DFT results

According to r2SCAN meta-GGA, spinel ZnGa2O4 has an atomic volume of 10.3 Å³/atom.

Experiment gives BaMg4Si3 (P4/mmm) a volume of 22.90 Å³/atom (293 K, diffraction). At the r2SCAN meta-GGA level, BaMg4Si3 (P4/mmm) shows an atomic volume of 22.8 Å³/atom.

According to r²SCAN+U+rVV10, CuMn2O6 (P-31m) has an atomic volume of 9.3 Å³/atom.

In the lab, TbRhO3 (Pnma) shows a volume of 11.51 Å³/atom (294 K, diffraction). At the r²SCAN+U level, TbRhO3 (Pnma) shows an atomic volume of 11.5 Å³/atom.

According to r²SCAN+U, NiMnSc2O6 (R3) has an atomic volume of 10.5 Å³/atom.

At the r²SCAN+rVV10 level, InAl3Sb4 (P-43m) shows an atomic volume of 30.4 Å³/atom.

According to r²SCAN+rVV10, Ba2NF (R-3m) has an atomic volume of 22.5 Å³/atom.

At the r²SCAN+rVV10 level, Cs2Bi2O5 (P1) shows an atomic volume of 21.9 Å³/atom.

At the r²SCAN+rVV10 level, Ti4Al3 (I4/mmm) shows an atomic volume of 16.3 Å³/atom.

Experimentally, CaZn2Ge2 (I4/mmm) has a volume of 19.23 Å³/atom (diffraction). At the r2SCAN meta-GGA level, CaZn2Ge2 (I4/mmm) shows an atomic volume of 19.1 Å³/atom.

When SnF4 (I4/mmm) is measured, the volume is 13.01 Å³/atom (diffraction). At the r²SCAN+rVV10 level, SnF4 (I4/mmm) shows an atomic volume of 12.7 Å³/atom.

According to r2SCAN meta-GGA, NbVSnC (P-3m1) has an atomic volume of 14.7 Å³/atom.

At the r²SCAN+rVV10 level, Cu3MoTe4 (P-43m) shows an atomic volume of 25.3 Å³/atom.

When Ca(H2PO4)2·H2O (P-1) is measured, the volume is 10.47 Å³/atom (diffraction). At the HSE06+D3 level, Ca(H2PO4)2·H2O (P-1) shows an atomic volume of 10.2 Å³/atom.

At the r2SCAN meta-GGA level, double perovskite Ba2LuNbO6 shows an atomic volume of 14.7 Å³/atom.

According to r²SCAN+U, PdCrTiO6 (P42nm) has an atomic volume of 10.2 Å³/atom.

According to r2SCAN meta-GGA, PtGeTe (P213) has an atomic volume of 20.8 Å³/atom.

At the r2SCAN meta-GGA level, Sc3Al5O12 (Ia-3d) shows an atomic volume of 9.9 Å³/atom.

At the r²SCAN+U level, K3Mn2F7 (I4/mmm) shows an atomic volume of 15.7 Å³/atom.

At the r2SCAN meta-GGA level, Ag2InGaTe2Se2 (C2) shows an atomic volume of 29.3 Å³/atom.

According to r2SCAN meta-GGA, YZr2N3 (P-3m1) has an atomic volume of 12.8 Å³/atom.

At the r²SCAN+rVV10 level, TeSe (P3121) shows an atomic volume of 30.3 Å³/atom.

According to r²SCAN+rVV10, CaPo (Fm-3m) has an atomic volume of 34.4 Å³/atom.

At the r2SCAN meta-GGA level, Nb5Ge4 (Pnma) shows an atomic volume of 16.8 Å³/atom.

According to r2SCAN meta-GGA, Na2ZnO2 (P21/c) has an atomic volume of 12.9 Å³/atom.

At the HSE06 hybrid DFT level, Cs2AsTe3 (P21/c) shows an atomic volume of 44.8 Å³/atom.

According to r2SCAN meta-GGA, Ti2TcCo (Fm-3m) has an atomic volume of 13.9 Å³/atom.

At the r2SCAN meta-GGA level, Ba3AsN (Pm-3m) shows an atomic volume of 31.7 Å³/atom.

In experiments on SrIn2O4 (Pnma), the volume is 13.10 Å³/atom (diffraction). At the r²SCAN+rVV10 level, calcium ferrite-type SrIn2O4 shows an atomic volume of 13.2 Å³/atom.

According to r2SCAN meta-GGA, Ca3Ag4Al7 (Immm) has an atomic volume of 20.2 Å³/atom.

According to r²SCAN+U, Sr2Cu2VF12 (P-1) has an atomic volume of 12.6 Å³/atom.

At the r2SCAN meta-GGA level, CaTi2N3 (Immm) shows an atomic volume of 11.9 Å³/atom.